DFT results

crystal & symmetry & system & theory & remark & static permittivity & experiment \\
\hline
Ca4PCl5 & C2/m & [100] axis strained by +2%, remaining dimensions unchanged & r²SCAN & - & 7.3 & - \\
Ba2LaNbO6 & R-3 & -1.6% biaxial strain in the (0001) plane & r²SCAN & - & 80.7 & unstrained Ba2LaNbO6 (phase not stated): static permittivity = 37.4 (ceramic, at 7.2 GHz) \\
Li4HfPtO6 & C2 & - & r2SCAN+D3(BJ)-ATM & - & 18.1 & - \\
MgZn7S4O4 & Cm & - & PBEsol & doubtful & 10.2 & - \\
Ag2InBS4 & I-4 & - & PBEsol & doubtful & 11.1 & - \\
Sr2P2O7 (strontium diphosphate) & C2/m & under +2.25% shear between [001] and [010] & PBEsol & - & 8.3 & unstrained Sr2P2O7 (α, Pnma): static permittivity = 7.1 (ceramic, microwave frequency) \\
K2CdThS4 & P2/m & - & r²SCAN & - & 13.8 & - \\
Li2O & Fm-3m & - & r2SCAN+D3(BJ) & - & 6.6 & static permittivity = 8.06 (by infrared reflectivity, on a single crystal) \\
Rb2KInBr4 & P2/m & uniaxial strain ∥ [001]: +1% & PBEsol & - & 10.1 & - \\
Ca4Mg2Sb3As & Cm & cell parameters taken from Sr4Mg2Sb3As & PBEsol & doubtful & 21.2 & - \\
4H-zinc sulphide & - & under +4.5% shear between [1-100] and [11-20] & r²SCAN & - & 8.5 & unstrained ZnS (phase not stated): static permittivity = 8.6 (at 94 GHz) \\
MgCdZn2TeSe3 & Cm & under +2.25% shear between [010] and [001] & r²SCAN & - & 9.3 & - \\